Computed values

Calculations on NbVN2 (Imm2) (ε_[001] = +2.4%, uniaxial) with vdW-DF-cx yield a density of electronic states g(E) within roughly 0.2 eV on either side of the Fermi level of 0.154 states/eV per atom and a mean Fermi speed of 2.696 10⁵ m/s.
With PET-MAD-S 1.6 (machine-learned potential), we obtain for K2BaSrI6 (R3) an elastic modulus C44 of 6.47 GPa, a Poisson's ratio (Hill) of 0.351, a v_L (polycrystal) of 2.314 km s⁻¹, a polycrystalline transverse sound velocity of 1.110 km s⁻¹ and a Debye characteristic temperature from elastic data of 100.7 K.
With r²SCAN+D3(BJ), we obtain for TeSbBr (P3m1) (at the lattice parameters of TeAsBr) (remark: without LO-TO splitting) a highest Γ-point phonon frequency of 220 cm⁻¹.
With HSE06, we obtain for GaAl2N3 (Immm) (+1.5% (010) biaxial strain) a calculated minimum vertical band gap of 3.959 eV. In experiments on GaAl2N3 (alloy, P63mc), the band gap is 4.87 eV (film, optical transmittance and reflectance).
Calculations on Mg4SnS3Se2 (Imm2) with PET-OMAD-S (machine-learned potential) yield an atomic volume of 20 Å³ per atom.
Calculations on LiSb3O4Cl2 (Amm2) (+1% (100) biaxial strain) with AM05 yield a strain energy of 0.970 meV/atom and an average in-plane normal stress (+ tensile, − compressive) of 1.136 GPa.
With PET-OMAD-S (machine-learned potential), we obtain for Ba2In2O5 (C2/m) a G_H of 35.66 GPa, a Hill-averaged Young's modulus of 92.16 GPa, a Poisson's ratio (Hill) of 0.292, a v_L (polycrystal) of 4.383 km s⁻¹, a polycrystalline transverse sound velocity of 2.375 km s⁻¹ and a Debye characteristic temperature from elastic data of 306.5 K.
Calculations on TiIrRhIn (I-4m2) (-0.5% (001) biaxial strain) with HSE06 yield a calculated energy gap of 0.0 eV.
Calculations on Ir2InSn (P4/mmm) with HSE06 (remark: without LO-TO splitting) yield a highest Γ-point phonon frequency of 198 cm⁻¹.
Calculations on SrAs2O6 (C2/m) (at the lattice parameters of SrV2O6) with r2SCAN yield a calculated energy gap of 2.5 eV.
Calculations on TaFeRh2 (P4/mmm) with PBEsol yield an elastic modulus C12 of 164.3 GPa, an elastic modulus C13 of 192.8 GPa, an elastic modulus C33 of 431.4 GPa, an elastic modulus C44 of 166.5 GPa, a largest on-site spin moment of 1.839 μB and a Poisson's ratio (Hill) of 0.266.
With r²SCAN-L, we obtain for BaAuAs (P-6m2) a density of electronic states g(E) within roughly 0.2 eV on either side of the Fermi level of 0.071 states/eV per atom.
Calculations on Lu2Ti2O7 (C2/m) with HISS yield a calculated energy gap of 6.4 eV.
With r2SCAN, we obtain for alpha-BiB3O6 (C2) a formation energy of -2.3 eV atom⁻¹.
With rVV10, we obtain for Sn3WS6Se2 (P3m1) (remark: without LO-TO splitting) a highest Γ-point phonon frequency of 339 cm⁻¹.
With r2SCAN, we obtain for Ba4SrTe5 (R-3m) (ε_[0001] = +3.6%, uniaxial) an atomic volume of 43 Å³ per atom.
With r2SCAN, we obtain for Ta4AlW5 (P4/mmm) (+1% biaxial strain in the (001) plane) an atomic volume of 17 Å³ per atom.
Calculations on Na2AgCuTe2 (P-6m2) with PBEsol yield a G_H of 15.78 GPa, a Hill-averaged Young's modulus of 40.82 GPa, an elastic modulus C11 of 100.2 GPa, an elastic modulus C12 of 53.14 GPa and an elastic modulus C13 of 14.55 GPa.
Calculations on α-Ga2O3 (R-3c) (+4.5% uniaxial strain along [1-100]) with PET-OMat-S (machine-learned potential) yield an atomic volume of 10 Å³ per atom. When unstrained Ga2O3 (C2/m) is measured, the volume is 10.44 Å³/atom (273 K, diffraction).
Calculations on CdAlAsS (R3m) (on the lattice of CdGaAsS) with PBEsol yield a lowest optical phonon frequency at Γ (imaginary shown as negative) of 54.81 cm⁻¹.
Calculations on Ag2GeS3 (Cc) with r2SCAN yield a formation energy of -0.3 eV atom⁻¹. Measurements on Ag2GeS3 (Cmc21) find a formation enthalpy of -198 kJ/mol (298 K, EMF).
Calculations on wurtzite ZnS (P6_3mc) with WC yield a calculated minimum vertical band gap of 2.011 eV. When ZnS (P63mc) is measured, the band gap is 3.91 eV (2H, 2 K, gap at Gamma).
Calculations on TiHfV2N4 (P3m1) with optB88-vdW yield a density of electronic states g(E) within roughly 0.2 eV on either side of the Fermi level of 0.581 states/eV per atom.
Calculations on Y3SeS2 (P-3m1) with GAM yield a density of electronic states g(E) within roughly 0.2 eV on either side of the Fermi level of 0.522 states/eV per atom.
Calculations on AgAl4Si (R-3m) with r2SCAN yield a formation energy of 0.1 eV atom⁻¹.
Calculations on Sc2Au4Cu2B (I4/mmm) with r2SCAN yield a mass density of 11.71 g/cm3, an average nearest-neighbor distance of 2.321 Å, an a-axis lattice constant of 6.378 Å, a unit-cell parameter c of 7.082 Å and an average first-shell bond length around the Au site of 2.190 Å.
Calculations on AuInS2 (R-3m) with PBEsol yield a bulk modulus B_0 of 67 GPa.
Calculations on AlGaV2O8 (Cm) with HSE06 yield a calculated energy gap of 3.8 eV.
With PBEsol, we obtain for SrAl2C2 (P-3m1) an atomic volume of 14 Å³ per atom.
With r²SCAN+D3(BJ), we obtain for MgInAlSe4 (I-4) an average electron effective mass of 0.23 m_0.
With HSE06, we obtain for ScZrGe2As2 (P4mm) a density of electronic states g(E) within roughly 0.4 eV on either side of the Fermi level of 0.412 states/eV per atom.
With r2SCAN, we obtain for Al6P3SbAs2 (Cm) a calculated minimum vertical band gap of 1.492 eV.